{"formula": "AlAc3S6", "sg": "Cmc21, orthorhombic", "case": "(110) face", "xc": "r2SCAN+rVV10", "surface energy σ [J m-2]": 0.7}
{"formula": "TbCl2F", "sg": "C2/c, monoclinic", "case": "(100) face", "xc": "HSE06, as a correction to r2SCAN+rVV10", "remark": "4f levels left out", "ionization energy (HSE06) [eV]": 8.90, "HSE06 electron affinity [eV]": 2.61}
{"formula": "HfSr2S4", "sg": "Pbca, orthorhombic", "xc": "hybrid DFT (HSE06)", "magnetization M [Bohr magnetons per atom]": 0.0}
{"formula": "GaLa3O6", "sg": "Cmc21, orthorhombic", "xc": "r2SCAN+rVV10", "calculated density [g/cc]": 6.18, "ΔE vs. competing phases [meV per atom]": 2, "E_coh per atom [eV per atom]": 6.67}
{"formula": "La16Mo7O44(SeO4)", "sg": "Cm", "xc": "hybrid DFT (HSE06)", "calculated band-gap energy (incl. SOC) [eV]": 4.96, "calculated density [g/cc]": 5.38, "ΔE vs. competing phases [meV per atom]": 61}
{"formula": "CoTeO4", "sg": "P21/c, monoclinic", "observed": "band gap = 2.42 eV (dirutile-type monoclinic, optical absorption spectroscopy)", "xc": "DFT (r2SCAN)", "calculated direct gap E_g^dir [eV]": 0.36}
{"formula": "CdRh2Fe", "sg": "P4/mmm, tetragonal", "xc": "DFT (r2SCAN)", "heat of formation [eV per atom]": -0.2}
{"formula": "antiperovskite InNi3N", "xc": "DFT (r2SCAN)", "bulk modulus B_0 [GPa]": 203}
{"formula": "IrYO4", "sg": "P21/c, monoclinic", "xc": "DFT (r2SCAN)", "heat of formation [eV per atom]": -2.1}
{"formula": "BiY5Te5", "sg": "C2/m, monoclinic", "xc": "r2SCAN+rVV10", "heat of formation [eV per atom]": -1.6}
{"formula": "UHg2O4", "sg": "P21/c, monoclinic", "case": "spin polarisation off", "xc": "r2SCAN+rVV10", "heat of formation [eV per atom]": -2.0}
{"formula": "CrIr2Zn", "sg": "P4/mmm", "case": "(001) surface", "xc": "DFT (r2SCAN)", "surface energy σ [J m-2]": 2.0}
{"formula": "PaBa2P3", "sg": "C2/m, monoclinic", "case": "face: (0 0 1)", "xc": "DFT (r2SCAN)", "area fraction of {001} facets in the Wulff shape [%]": 0.0}
{"formula": "Pd15P2", "sg": "R-3, rhombohedral", "case": "(21-31) face", "xc": "DFT (r2SCAN)", "work function [eV]": 4.9}
{"formula": "alpha-ThSi2-type lanthanum disilicide", "sg": "I41/amd, tetragonal", "case": "(112) face, slab: large", "xc": "DFT (r2SCAN)", "hydrogen adsorption energy calculated with the r²SCAN functional [eV]": -0.026, "r2SCAN E_ad(CO) [eV]": -0.61, "difference in adsorption energy (H minus CO) at the r2SCAN level [eV]": 0.58}
{"formula": "In5Hg4Se", "sg": "R-3m, rhombohedral", "case": "(20-3) face", "xc": "r2SCAN+rVV10", "surface energy σ [J m-2]": 0.5}